{"formula": "InSnBi", "sg": "P-43m", "xc": "r²SCAN", "mass per unit volume [g/cm3]": 7.672, "average nearest-neighbor distance [Å]": 3.103, "cell length a [Å]": 7.263, "average In-site bond length (8 nearest neighbors) [Å]": 3.147}
{"formula": "rock-salt indium mononitride", "case": "cell parameters taken from HfN", "xc": "r²SCAN", "average nearest-neighbor distance [Å]": 2.256, "average In-site bond length (6 nearest neighbors) [Å]": 2.256}
{"formula": "CaMgCd₂Al₂", "sg": "P-3m1", "xc": "HSE06", "calculated energy gap [eV]": 0.00}
{"formula": "TaFe₄Au", "sg": "F-43m", "xc": "PBEsol", "density of electronic states g(E) within roughly 0.2 eV on either side of the Fermi level [states/eV per atom]": 0.567, "spin polarization near the Fermi level [%]": -4.26, "Hill-averaged shear modulus GH [GPa]": 119.5, "VRH-averaged elastic modulus E [GPa]": 307.9, "elastic modulus C11 [GPa]": 387.4, "elastic modulus C12 [GPa]": 170.3}
{"formula": "La₃Al₁₅Hf₅O₃₇", "sg": "Cc", "xc": "r2SCAN+D3(BJ)", "remark": "doubtful: the cell isn't fully relaxed", "electron band mass [mₑ]": 4.29}
{"formula": "WPd₃Cu₂", "sg": "P4/mmm", "xc": "HSE03", "calculated energy gap [eV]": 0.00}
{"formula": "MgZnS2", "sg": "P-4m2", "case": "+0.75% biaxial strain in the (001) plane", "xc": "PBEsol", "energy relative to the unstrained structure [meV/atom]": 0.529, "average in-plane stress (σxx + σyy)/2 (tensile > 0) [GPa]": 0.505}
{"formula": "Hf₂MoPb", "sg": "P4/mmm", "xc": "LDA", "density of electronic states g(E) within roughly 0.2 eV on either side of the Fermi level [states/eV per atom]": 0.486, "average Fermi velocity [10⁵ m/s]": 4.421}
{"formula": "Ga₄STe₅", "sg": "C2/m", "xc": "HSE06", "remark": "doubtful: this method may have relaxed the cell to another structure than the given one", "mean atomic volume [Å3/atom]": 26.8}
{"formula": "ScTa₃O₉", "sg": "Pnma", "xc": "HSE06", "calculated direct band gap [eV]": 4.222}
{"formula": "FeRh₄ZnIn₂", "sg": "P4/mmm", "xc": "HSE06", "calculated energy gap [eV]": 0.00}
{"formula": "L21 NbCo₂Al", "case": "at 4 GPa", "xc": "PBEsol+SOC", "density of electronic states g(E) within roughly 0.2 eV on either side of the Fermi level [states/eV per atom]": 0.412, "largest local spin magnetic moment μ_spin [μB]": 0.978, "maximum absolute local orbital moment [μB]": 0.034, "lab value": "NbCo2Al (Fm-3m) at ambient pressure: ordered moment 0.67 μB (for Co)"}
{"formula": "FeCoB₂", "sg": "Amm2", "xc": "PET-OMat-S (machine-learned potential)", "mean atomic volume [Å3/atom]": 7.9}
{"formula": "Mn2Co21B6", "sg": "Fm-3m", "case": "+0.75% biaxial strain in the (001) plane", "xc": "PBEsol", "calculated energy gap [eV]": 0.00}
{"formula": "TiTa₂Mo", "sg": "P4/mmm", "xc": "RPA@r2SCAN", "configurational energy (Fm-3m ordering taken as zero) [meV/atom]": -2.994}
{"formula": "ScMo2AlIn3", "sg": "Cmmm", "case": "Cmmm order with 50% unlike pairs", "xc": "PBEsol", "mean atomic volume [Å3/atom]": 18.8}